SevenNet-l3i5 (machine-learned potential) gives orthorhombic KScSn2O6 [Amm2] a Hill-averaged shear modulus G_H of 48.58 GPa, a Hill Young's modulus E_H of 128.3 GPa, a Poisson's ratio (Voigt–Reuss–Hill average) of 0.321, a polycrystalline longitudinal sound velocity of 6.038 km/s, a polycrystalline transverse sound velocity of 3.103 km/s and a Debye characteristic temperature from elastic data of 432.0 K. MACE-MPA-0 (machine-learned potential) predicts that trigonal Ta2B [P-3m1] has a Hill-averaged shear modulus G_H of 75.22 GPa, a Hill Young's modulus E_H of 206.8 GPa, an elastic tensor component C11 of 409.6 GPa, an elastic tensor component C12 of 207.5 GPa, an elastic tensor component C13 of 213.5 GPa and an elastic tensor component C33 of 393.0 GPa. MACE-MPA-0+D3(BJ) (machine-learned potential) gives monoclinic AuCuIn2O4 [C2/m] a Hill-averaged shear modulus G_H of 33.21 GPa, a Hill Young's modulus E_H of 90.41 GPa, a Poisson's ratio (Voigt–Reuss–Hill average) of 0.361, a polycrystalline longitudinal sound velocity of 4.402 km/s, a polycrystalline transverse sound velocity of 2.053 km/s and a Debye characteristic temperature from elastic data of 281.6 K. r2SCAN+D3(BJ) gives trigonal YScInN3 [P3m1] a Hill-averaged shear modulus G_H of 114.3 GPa, a Hill Young's modulus E_H of 285.9 GPa, an elastic tensor component C11 of 369.2 GPa, an elastic tensor component C12 of 113.7 GPa and an elastic tensor component C13 of 97.39 GPa. DFT (PBEsol) predicts that TeSiO4 [Cmmm] has a Hill-averaged shear modulus G_H of 88.41 GPa and a Hill Young's modulus E_H of 232.1 GPa. PET-OMat-S (machine-learned potential) predicts that trigonal TiSi4C5 [P3m1] has a Hill-averaged shear modulus G_H of 107.7 GPa, a Hill Young's modulus E_H of 272.1 GPa, an elastic tensor component C11 of 408.2 GPa, an elastic tensor component C12 of 100.7 GPa, an elastic tensor component C13 of 63.40 GPa and an elastic tensor component C33 of 451.1 GPa. MACE-MPA-0 (machine-learned potential) predicts that Y2OTe2 [P-6m2] has a Hill-averaged shear modulus G_H of 6.22 GPa, a Hill Young's modulus E_H of 17.92 GPa, an elastic tensor component C11 of 60.97 GPa, an elastic tensor component C12 of 59.61 GPa, an elastic tensor component C13 of 21.89 GPa and an elastic tensor component C33 of 124.1 GPa. PET-OMAD-S (machine-learned potential) predicts that tetragonal ordered Na0.5Li0.5AlSe2 [P4/mmm] (constrained to the NaLiSc2Se4 lattice) has a Hill-averaged shear modulus G_H of 28.46 GPa, a Hill Young's modulus E_H of 69.57 GPa, an elastic tensor component C11 of 84.15 GPa, an elastic tensor component C12 of 19.63 GPa, an elastic tensor component C13 of 14.97 GPa and an elastic tensor component C33 of 109.7 GPa. DFT (PBE) gives cubic IrSi [P213] a Hill-averaged shear modulus G_H of 85.18 GPa, a Hill Young's modulus E_H of 229.3 GPa, an elastic tensor component C11 of 356.5 GPa, an elastic tensor component C12 of 194.6 GPa, an elastic tensor component C44 of 88.11 GPa and a Poisson's ratio (Voigt–Reuss–Hill average) of 0.346. EAM (force field) gives tetragonal Fe2Pt3Ni3 [P-4m2] a Hill-averaged shear modulus G_H of 53.05 GPa, a Hill Young's modulus E_H of 145.9 GPa, an elastic tensor component C11 of 229.9 GPa, an elastic tensor component C12 of 178.4 GPa, an elastic tensor component C13 of 177.4 GPa and an elastic tensor component C33 of 230.1 GPa. GFN1-xTB (tight binding) gives monoclinic Al6P5As [Cm] a Hill-averaged shear modulus G_H of 36.60 GPa, a Hill Young's modulus E_H of 93.40 GPa, a Poisson's ratio (Voigt–Reuss–Hill average) of 0.276, a Vickers hardness predicted by an empirical model of 5.527 GPa, a polycrystalline longitudinal sound velocity of 6.842 km/s and a polycrystalline transverse sound velocity of 3.807 km/s. MACE-MPA-0 (machine-learned potential) predicts that monoclinic InGaAlP3 [Cm] has a Hill-averaged shear modulus G_H of 38.00 GPa and a Hill Young's modulus E_H of 98.36 GPa. r2SCAN meta-GGA predicts that wurtzite GaP [P63mc] has a Hill-averaged shear modulus G_H of 55.30 GPa, a Hill Young's modulus E_H of 137.8 GPa, an elastic tensor component C11 of 171.0 GPa, an elastic tensor component C12 of 57.95 GPa and an elastic tensor component C13 of 38.93 GPa. In the lab, GaP (F-43m) shows a shear modulus of 56 GPa (polycrystal, 298 K) and a Young's modulus of 139 GPa (polycrystal, 298 K). rigid-ion Morse (force field) predicts that c-ZrO2 has a Hill-averaged shear modulus G_H of 161.8 GPa, a Hill Young's modulus E_H of 412.1 GPa, an elastic tensor component C11 of 673.0 GPa, an elastic tensor component C12 of 118.1 GPa and an elastic tensor component C44 of 111.0 GPa. When ZrO2 (Fm-3m) is measured, the Young's modulus is 200 GPa (cubic, ceramic, 293 K), the C11 is 410 GPa (cubic, single crystal, Y2O3-stabilised, 4-20 wt% Y2O3), the C12 is 110 GPa (cubic, single crystal, Y2O3-stabilised, 4-20 wt% Y2O3) and the C44 is 60 GPa (cubic, single crystal, Y2O3-stabilised, 4-20 wt% Y2O3). When ZrO2 (monoclinic, P21/c) is measured, the shear modulus is 96 GPa (polycrystal, 298 K). DFT (PBEsol) gives trigonal ordered In0.5Ga0.5P [P3m1] a Hill-averaged shear modulus G_H of 39.40 GPa, a Hill Young's modulus E_H of 100.2 GPa, an elastic tensor component C11 of 127.1 GPa, an elastic tensor component C12 of 48.57 GPa and an elastic tensor component C13 of 37.05 GPa. PET-OMat-S (machine-learned potential) predicts that cubic MoCrS6 [Fm-3m] has a Hill-averaged shear modulus G_H of 20.53 GPa, a Hill Young's modulus E_H of 56.54 GPa, an elastic tensor component C11 of 159.6 GPa, an elastic tensor component C12 of 35.13 GPa and an elastic tensor component C44 of 7.55 GPa. SevenNet-l3i5 (machine-learned potential) predicts that Sc3AlO6 [R32] has a Hill-averaged shear modulus G_H of 83.23 GPa, a Hill Young's modulus E_H of 216.5 GPa, an elastic tensor component C11 of 316.2 GPa, an elastic tensor component C12 of 153.9 GPa, an elastic tensor component C13 of 110.0 GPa and an elastic tensor component C33 of 263.3 GPa. PET-OMAD-S (machine-learned potential) predicts that monoclinic ordered In0.5Sc0.5N [Cm] (constrained to the InGaN2 lattice) has a Hill-averaged shear modulus G_H of 27.82 GPa and a Hill Young's modulus E_H of 79.88 GPa. PET-OMat-S (machine-learned potential) predicts that monoclinic Ni4Cd3Ge3 [P2/m] has a Hill-averaged shear modulus G_H of 40.37 GPa and a Hill Young's modulus E_H of 106.7 GPa. PET-OMat-S (machine-learned potential) gives rhombohedral PtCu2Ga2 [R3m] a Hill-averaged shear modulus G_H of 25.02 GPa, a Hill Young's modulus E_H of 70.04 GPa, an elastic tensor component C11 of 139.3 GPa, an elastic tensor component C12 of 106.3 GPa, an elastic tensor component C13 of 90.57 GPa and an elastic tensor component C33 of 200.8 GPa. SevenNet-0+D3(BJ) (machine-learned potential) gives rhombohedral InScO3 [R3m] a Hill-averaged shear modulus G_H of 52.99 GPa, a Hill Young's modulus E_H of 143.4 GPa, an elastic tensor component C11 of 262.5 GPa, an elastic tensor component C12 of 177.2 GPa, an elastic tensor component C13 of 91.22 GPa and an elastic tensor component C33 of 239.7 GPa. PET-OMat-S (machine-learned potential) gives hcp Ru [P63/mmc] a Hill-averaged shear modulus G_H of 176.9 GPa, a Hill Young's modulus E_H of 442.3 GPa, an elastic tensor component C11 of 537.4 GPa, an elastic tensor component C12 of 171.6 GPa, an elastic tensor component C13 of 157.9 GPa and an elastic tensor component C33 of 604.4 GPa. When it is measured, the shear modulus is 173 GPa (hcp, 298 K, annealed), the Young's modulus is 432 GPa (hcp), the C11 is 562.6 GPa (hcp, single crystal, 298 K, adiabatic), the C12 is 188 GPa (hcp, 300 K), the C13 is 168.2 GPa (hcp, single crystal, 298 K, adiabatic) and the C33 is 624 GPa. MACE-MPA-0 (machine-learned potential) gives rhombohedral AgNiAl3 [R3m] a Hill-averaged shear modulus G_H of 31.74 GPa, a Hill Young's modulus E_H of 85.67 GPa, an elastic tensor component C11 of 132.7 GPa, an elastic tensor component C12 of 78.04 GPa, an elastic tensor component C13 of 69.30 GPa and an elastic tensor component C33 of 155.7 GPa. MACE-MPA-0 (machine-learned potential) predicts that rhombohedral Co4AlGe3 [R3] has a Hill-averaged shear modulus G_H of 91.15 GPa, a Hill Young's modulus E_H of 232.3 GPa, an elastic tensor component C11 of 313.2 GPa, an elastic tensor component C12 of 117.7 GPa, an elastic tensor component C13 of 101.6 GPa and an elastic tensor component C33 of 281.2 GPa. PET-OMAD-S (machine-learned potential) gives monoclinic ordered Sc0.25Ga0.375Al0.375N [Pm] a Hill-averaged shear modulus G_H of 76.20 GPa, a Hill Young's modulus E_H of 199.4 GPa, a Poisson's ratio (Voigt–Reuss–Hill average) of 0.309, a polycrystalline longitudinal sound velocity of 7.946 km/s, a polycrystalline transverse sound velocity of 4.180 km/s and a Debye characteristic temperature from elastic data of 612.8 K. PET-OMat-S (machine-learned potential) gives K2TiMoO6 [P4/mmm] a Hill-averaged shear modulus G_H of 104.8 GPa, a Hill Young's modulus E_H of 254.7 GPa, an elastic tensor component C11 of 340.8 GPa, an elastic tensor component C12 of 77.01 GPa, an elastic tensor component C13 of 70.49 GPa and an elastic tensor component C33 of 244.7 GPa. r2SCAN meta-GGA predicts that diamond-cubic Ge has a Hill-averaged shear modulus G_H of 54.80 GPa, a Hill Young's modulus E_H of 131.3 GPa, an elastic tensor component C11 of 126.9 GPa, an elastic tensor component C12 of 45.18 GPa and an elastic tensor component C44 of 66.73 GPa. In experiments on it, the shear modulus is 52 GPa (300 K), the Young's modulus is 131.6 GPa (isotropic aggregate from single-crystal elastic data), the C11 is 129 GPa (single crystal, 300 K), the C12 is 47.7 GPa (diamond, single crystal) and the C44 is 67 GPa (single crystal, 293 K, ultrasonic). PET-OMat-S (machine-learned potential) predicts that orthorhombic PdNiSi2 [Pmn21] has a Hill-averaged shear modulus G_H of 55.54 GPa and a Hill Young's modulus E_H of 148.3 GPa. LAK gives wurtzite CdSe [P63mc] a Hill-averaged shear modulus G_H of 14.73 GPa, a Hill Young's modulus E_H of 40.15 GPa, an elastic tensor component C11 of 73.18 GPa, an elastic tensor component C12 of 41.65 GPa and an elastic tensor component C13 of 37.84 GPa. In experiments on CdSe (P63mc), the shear modulus is 15.3 GPa, the Young's modulus is 50 GPa, the C11 is 74 GPa (hexagonal, class 6mm), the C12 is 46.1 GPa and the C13 is 39.3 GPa (hexagonal, single crystal, constant electric field). DFT (PBEsol) predicts that rhombohedral ordered Hg0.5Zn0.5S0.5Se0.5 [R3m] has a Hill-averaged shear modulus G_H of 21.12 GPa, a Hill Young's modulus E_H of 56.94 GPa, an elastic tensor component C11 of 94.12 GPa, an elastic tensor component C12 of 46.91 GPa and an elastic tensor component C13 of 43.00 GPa. MACE-MPA-0 (machine-learned potential) gives rock-salt InN a Hill-averaged shear modulus G_H of 94.09 GPa, a Hill Young's modulus E_H of 238.5 GPa, an elastic tensor component C11 of 275.3 GPa, an elastic tensor component C12 of 118.7 GPa and an elastic tensor component C44 of 106.4 GPa. MACE-MPA-0 (machine-learned potential) gives rhombohedral ordered ScIn0.5Ga0.5S3 [R3] a Hill-averaged shear modulus G_H of 27.51 GPa, a Hill Young's modulus E_H of 74.04 GPa, an elastic tensor component C11 of 123.2 GPa, an elastic tensor component C12 of 70.23 GPa, an elastic tensor component C13 of 53.90 GPa and an elastic tensor component C33 of 119.0 GPa.